Computed values

- TiPtSi [P63mc]: PET-MAD-S 1.6 (machine-learned potential) (remark: without LO-TO splitting) maximum zone-center phonon frequency (no LO-TO splitting) 356 cm^-1
- zinc monoselenide (ZnSe) [Fm-3m], +3% biaxial strain in the (001) plane, other dimensions held: HSE06 (remark: without LO-TO splitting) maximum zone-center phonon frequency (no LO-TO splitting) 47 cm^-1 [experimental value: unstrained ZnSe (zinc blende, F-43m): highest zone-centre phonon = 205 cm⁻¹ (powder, 300 K, Raman scattering)]